KTaO3 (Pm-3m) by GGA-PBEsol → cell volume per atom 12.7 Å^3/atom; vs experimental value: volume = 12.69 Å³/atom (298 K, diffraction)
CoCu3 (#194) by GGA-PBEsol → cell volume per atom 11.1 Å^3/atom
Sn3N4 (P63/m), at 20 GPa, started as P63/m by GGA-PBEsol → cell volume per atom 14.5 Å^3/atom
cubic gallium monoarsenide by r²SCAN → cell volume per atom 22.9 Å^3/atom; vs experimental value: volume = 22.59 Å³/atom (diffraction)
SnGeO4 (P21/c) by PET-OMat-S (machine-learned potential) → cell volume per atom 11.1 Å^3/atom
15R-zinc monosulfide, 3 GPa by GGA-PBEsol → cell volume per atom 18.6 Å^3/atom; vs experimental value: ZnS (15-layer polytype, R3m) at ambient pressure: volume = 19.85 Å³/atom (diffraction)
ZrSiO4 (zirconium(IV) silicate) (#187) by r²SCAN → cell volume per atom 23.3 Å^3/atom; vs experimental value: ZrSiO4 (I41/amd): volume = 10.90 Å³/atom (diffraction)
monoclinic aluminum orthoniobate (#12), -4.5% (001) biaxial strain by r²SCAN+rVV10 → cell volume per atom 11.0 Å^3/atom
CSi3 (#156), uniaxially strained by +2.4% along [0001] by GGA-PBEsol → cell volume per atom 14.4 Å^3/atom
Ti3C2Ge MAX phase by GGA-PBEsol → cell volume per atom 12.0 Å^3/atom
MgZnO2 (#115) by r²SCAN → cell volume per atom 11.8 Å^3/atom
SnSi5C6 (P3m1), -1.5% uniaxial strain along [0001] by GFN1-xTB (tight binding) → cell volume per atom 11.5 Å^3/atom
RuNiCu3 (#107) by GGA-PBEsol → cell volume per atom 11.6 Å^3/atom
Al2SSe2 (P3m1), at 3 GPa by PBE+D3(BJ) → cell volume per atom 19.1 Å^3/atom
Ga2NP (#8), uniaxially strained by -1% along [100] by GGA-PBEsol → cell volume per atom 15.2 Å^3/atom
AlInGa2O6 (#164), +1.5% (10-10) biaxial strain by MACE-MPA-0 (machine-learned potential) → cell volume per atom 11.2 Å^3/atom